LiTaRuSi (F-43m) / HLE17 (remark: doubtful) / hole mass (harmonic mean over directions): 0.705 m_e
L10 PtCo, +2% uniaxial strain along [001] / HSE06 hybrid DFT / magnetic moment: 1.24 μB/atom [experimental value: unstrained PtCo (P4/mmm): net moment 1.2 μB/atom]
AlAgTe2 (I-42d, no. 122), -0.8% biaxial strain in the (110) plane / AM05 / computed band gap: 1.16 eV [experimental value: unstrained AlAgTe2 (chalcopyrite, I-42d): band gap 2.35 eV]
NaAgC2N2 (R-3m) / r2SCAN meta-GGA / mean electronic relative permittivity: 2.979 / long-wavelength refractive index (mean over directions): 1.726 / birefringence (extraordinary less ordinary index): 0.085
TaZr3C (Pm-3m, no. 221) / r2SCAN meta-GGA / lattice constant a: 4.553 Å / density: 8.209 g/cm³ / mean distance to the nearest neighbour: 2.465 Å / mean distance from Zr to its 2 nearest neighbours: 2.277 Å
CuIr2Hf (I4/mmm, no. 139) / PET-OMat-S (machine-learned potential) / formation energy: -0.53 eV/atom
Ti3Y (Cmcm, no. 63), on the lattice of ScTi3 / rev-vdW-DF2 / density of states within about 0.2 eV of the Fermi level: 0.971 states/eV per atom
MgGeP2O8 (C2/m, no. 12), +1% uniaxial strain along [001] / DFT-LDA / volume: 10.3 Å³/atom
Ru4Ca2Ge2AsP (Amm2, no. 38) / DFT (PBEsol) / bulk modulus: 123 GPa
tetradymite-type Sb2SeTe2 (R-3m) / r2SCAN+D3(BJ) / volume: 30.9 Å³/atom [experimental value: volume 30.32 Å³/atom (302 K, diffraction)]
wurtz-stannite CdCu2SiSe4, +2% uniaxial strain along [010] / TM / computed smallest direct gap: 0.565 eV
BeRb3KP2 (R3m, no. 160) / DFT-LDA / electron effective mass: 0.29 m_e
WZrSi (Fmmm, no. 69) / DFT (PBEsol) / volume: 16.0 Å³/atom
Cu2RuZr (P4/mmm, no. 123) / OFR2 / density of states within about 0.2 eV of the Fermi level: 0.211 states/eV per atom / mean Fermi velocity: 4.284 10⁵ m/s
RhPt3Zn4 (P4/mmm) / HSE06 hybrid DFT / lowest optical phonon at the zone centre (negative if imaginary): 75.52 cm⁻¹
Cu2Ni2AsP (P4mm) / MS-PBEl / density of states within about 0.2 eV of the Fermi level: 0.633 states/eV per atom
Zn2HgCdTe4 (Cm, no. 8), +1% uniaxial strain along [100] / PET-OMat-S (machine-learned potential) / lowest optical phonon at the zone centre (negative if imaginary): 25.59 cm⁻¹
HfTl2Cl2Br4 (C2/m, no. 12) / SevenNet-l3i5 (machine-learned potential) / formation energy: -1.40 eV/atom
ZnBeSi2Sb4 (I-4, no. 82) / DFT (PBEsol) / hole mass (harmonic mean over directions): 0.144 m_e / shear modulus (Hill average): 36.43 GPa / Young's modulus (Hill average): 90.74 GPa / elastic constant C11: 93.77 GPa / elastic constant C12: 42.36 GPa / elastic constant C13: 42.01 GPa
Ga2CaO4 (Cmcm, no. 63), on the lattice of CaIn2O4 / r2SCAN meta-GGA (remark: without LO-TO splitting) / highest zone-center phonon: 526 cm-1
AuCaGe (P63/mmc, no. 194) / HSE06 hybrid DFT (remark: doubtful: it includes the strain energy of another functional's geometry) / formation energy: -0.63 eV/atom
Ag3Pd2 (C2/m, no. 12) / rVV10 / density of states within about 0.2 eV of the Fermi level: 0.307 states/eV per atom
Ir2RuW (I-4m2, no. 119) / r2SCAN meta-GGA / volume: 14.4 Å³/atom
NbTaHfC3 (Imm2, no. 44), -1.5% uniaxial strain along [100] / BEEF-vdW / density of states within about 0.2 eV of the Fermi level: 0.303 states/eV per atom